We ran PBEsol on SrV2PdO8 (P-3) (remark: without LO-TO splitting) and found that its highest zone-center phonon frequency is 948 cm-1. When LiRhSe2 (R-3m) is calculated with PBEsol (remark: without LO-TO splitting), the highest zone-center phonon frequency is 233 cm-1. We ran PBEsol on GaAuZr (F-43m) (remark: without LO-TO splitting) and found that its highest zone-center phonon frequency is 197 cm-1. We ran HSE06 on FeSr2O2F2 (I4/mmm) (remark: without LO-TO splitting) and found that its highest zone-center phonon frequency is 484 cm-1. When BiSnInAu3 (R3) (under +3.6% shear between [11-20] and [1-100]) is calculated with r2SCAN (remark: without LO-TO splitting), the highest zone-center phonon frequency is 147 cm-1. We ran MACE-MPA-0 (machine-learned potential) on Mo3Ta5 (P4/mmm) (remark: without LO-TO splitting) and found that its highest zone-center phonon frequency is 219 cm-1. When WRb2O2F4 (C2/m) is calculated with r²SCAN+D3(BJ) (remark: without LO-TO splitting), the highest zone-center phonon frequency is 876 cm-1. When Ag3LiI4 (I-42m) (under biaxial strain of +2% in the (001) plane) is calculated with PBEsol (remark: without LO-TO splitting), the highest zone-center phonon frequency is 272 cm-1. We ran SevenNet-l3i5 (machine-learned potential) on Sn3InO (Pm-3m) (remark: without LO-TO splitting) and found that its highest zone-center phonon frequency is 81 cm-1. When alpha-ThSi2-type LaSi2 (I41/amd) is calculated with PET-OMat-S (machine-learned potential) (remark: without LO-TO splitting), the highest zone-center phonon frequency is 393 cm-1. We ran MACE-MPA-0 (machine-learned potential) on InNi3 (Pm-3m) (+2.4% strain applied along the [001] axis) (remark: without LO-TO splitting) and found that its highest zone-center phonon frequency is 229 cm-1. We ran LDA on CuAg (Pmmn) (remark: without LO-TO splitting) and found that its highest zone-center phonon frequency is 221 cm-1. We ran PBEsol on NbTi3C2 (R-3m) (remark: without LO-TO splitting) and found that its highest zone-center phonon frequency is 696 cm-1. When VLaO4 (P4/nbm) (under 1.5 GPa pressure) is calculated with r2SCAN (remark: without LO-TO splitting), the highest zone-center phonon frequency is 827 cm-1. Experimentally, VLaO4 (monazite, P21/c) at ambient pressure has a highest zone-centre phonon of 881 cm⁻¹ (infrared). When Sn2PtFeNb2 (I-42d) (under biaxial strain of -3% in the (100) plane) is calculated with PBEsol (remark: without LO-TO splitting), the highest zone-center phonon frequency is 292 cm-1. When Mn2B2Si (Cmmm) (under biaxial strain of -2.4% in the (001) plane) is calculated with PBEsol (remark: without LO-TO splitting), the highest zone-center phonon frequency is 1023 cm-1. When AlAuV (P6_3/mmc) is calculated with r2SCAN (remark: not the ground state; without LO-TO splitting), the highest zone-center phonon frequency is 313 cm-1. When Pd2CuSn4 (R-3m) (at 4 GPa) is calculated with r2SCAN (remark: without LO-TO splitting), the highest zone-center phonon frequency is 234 cm-1. We ran PBEsol on Al3N2P (P3m1) (remark: without LO-TO splitting) and found that its highest zone-center phonon frequency is 698 cm-1. We ran MACE-MPA-0 (machine-learned potential) on CsNaMoCl6 (P312) (remark: without LO-TO splitting) and found that its highest zone-center phonon frequency is 305 cm-1. When BiBaRb (P6_3/mmc) is calculated with GAM (remark: without LO-TO splitting), the highest zone-center phonon frequency is 84 cm-1. When Nb3TaTi2 (Cmmm) (same cell size and shape as Ti2TaMo3) is calculated with PBEsol (remark: without LO-TO splitting), the highest zone-center phonon frequency is 244 cm-1. We ran r²SCAN+rVV10 on Sn2GeSiO6 (R3) (remark: without LO-TO splitting) and found that its highest zone-center phonon frequency is 770 cm-1. We ran r2SCAN on InCu5 (C2/m) (remark: without LO-TO splitting) and found that its highest zone-center phonon frequency is 233 cm-1. We ran HSE06 on Ba5Bi2OSe (P4/mmm) (on the lattice of Ba5Bi2OTe) (remark: without LO-TO splitting) and found that its highest zone-center phonon frequency is 190 cm-1. When Al4InN3As2 (R3m) (same cell size and shape as InGa4N3As2) is calculated with MACE-MPA-0 (machine-learned potential) (remark: without LO-TO splitting), the highest zone-center phonon frequency is 701 cm-1. We ran PET-OMat-S (machine-learned potential) on Sn2Pb2SSe3 (Pmm2) (+1.5% strain applied along the [010] axis) (remark: without LO-TO splitting) and found that its highest zone-center phonon frequency is 184 cm-1. We ran r2SCAN on Pd2V (Immm) (-2.4% strain applied along the [001] axis) (remark: without LO-TO splitting) and found that its highest zone-center phonon frequency is 231 cm-1. When NbKO3 (P4mm) (+2% strain applied along the [001] axis) is calculated with r2SCAN (remark: without LO-TO splitting), the highest zone-center phonon frequency is 653 cm-1. Experiment gives unstrained NbKO3 (orthorhombic perovskite, Amm2) a highest zone-centre phonon of 600 cm⁻¹ (ceramic, 300 K, Raman). We ran r2SCAN on 2H-AlCuO2 (remark: without LO-TO splitting) and found that its highest zone-center phonon frequency is 864 cm-1. As measured, AlCuO2 (delafossite, R-3m) has a highest zone-centre phonon of 767 cm⁻¹ (powder, Raman spectroscopy). When Li4HgP2 (R-3m) is calculated with PBEsol (remark: without LO-TO splitting), the highest zone-center phonon frequency is 409 cm-1. We ran LDA on Sn2Si2CGe3 (Amm2) (remark: without LO-TO splitting) and found that its highest zone-center phonon frequency is 525 cm-1.